tetragonal strontium magnesium selenide (Sr$_{3}$MgSe$_{4}$) (No. 123) by hybrid DFT (HSE06) => calculated smallest direct gap 2.78 eV
tetragonal In$_{2}$MgGeN$_{4}$ (No. 121) by hybrid DFT (HSE06) => calculated smallest direct gap 1.94 eV
cubic perovskite ZrBaO$_{3}$ by hybrid DFT (HSE06) => calculated smallest direct gap 4.98 eV; vs expt.: smallest direct gap = 4.86 eV (cubic perovskite, UV-visible transmittance)
rhombohedral Na$_{2}$SiTeO$_{6}$ (No. 146) by hybrid DFT (HSE06) => calculated smallest direct gap 5.40 eV, calculated energy gap including spin-orbit interaction 5.26 eV
betaII-FeLi$_{2}$SiO$_{4}$ by hybrid DFT (HSE06) => calculated smallest direct gap 3.69 eV, volumetric mass density 3.27 g/cc, decomposition energy ΔE$_{d}$ (compound minus competing phases) -28 meV atom⁻¹
TbCuTe2 (P3m1) by hybrid DFT (HSE06) (remark: 4f levels left out) => calculated smallest direct gap 2.04 eV
trigonal barium zirconium titanium oxide (Ba$_{3}$ZrTi$_{2}$O$_{9}$) (No. 164) by hybrid DFT (HSE06) => calculated smallest direct gap 3.77 eV
α-MoCs$_{2}$O$_{4}$ by hybrid DFT (HSE06) => calculated smallest direct gap 6.18 eV, calculated energy gap including spin-orbit interaction 6.18 eV
BiScTe3 (R3m) by hybrid DFT (HSE06) => calculated smallest direct gap 1.45 eV
orthorhombic cesium palladium sulfide (Cs$_{2}$Pd$_{3}$S$_{4}$) (No. 69) by hybrid DFT (HSE06) => calculated smallest direct gap 2.48 eV
Li4Hf2Si3O12 (R-3c) by DFT (r2SCAN) => calculated smallest direct gap 5.19 eV
monoclinic Hg$_{2}$Si$_{2}$Sb$_{3}$P (No. 5) by hybrid DFT (HSE06) => calculated smallest direct gap 0.41 eV, calculated energy gap including spin-orbit interaction 0.31 eV
monoclinic MgNa$_{2}$GeO$_{4}$ (No. 7) by hybrid DFT (HSE06) => calculated smallest direct gap 5.24 eV, volumetric mass density 3.20 g/cc, decomposition energy ΔE$_{d}$ (compound minus competing phases) -14 meV atom⁻¹
ZrSe3 (P21/m) by HSE06+D3 => calculated smallest direct gap 1.09 eV, calculated energy gap including spin-orbit interaction 0.62 eV, volumetric mass density 6.07 g/cc, decomposition energy ΔE$_{d}$ (compound minus competing phases) -101 meV atom⁻¹; vs expt.: optical gap = 1.2 eV (ZrSe3 type, optical absorption)
monoclinic ZrLi$_{2}$O$_{3}$ by r2SCAN0 => calculated smallest direct gap 6.76 eV, calculated energy gap including spin-orbit interaction 6.74 eV, volumetric mass density 4.25 g/cc, decomposition energy ΔE$_{d}$ (compound minus competing phases) -14 meV atom⁻¹; vs expt.: smallest direct gap = 5.5 eV (powder, UV-vis diffuse reflectance), density = 4150 kg/m³ (298 K, theoretical density)
cubic RhSbSe (No. 198) by hybrid DFT (HSE06) => calculated smallest direct gap 1.56 eV, volumetric mass density 8.54 g/cc, decomposition energy ΔE$_{d}$ (compound minus competing phases) -137 meV atom⁻¹; vs expt.: density = 8.56 g/cm³ (pyrite type, 298 K, ordered, X-ray density)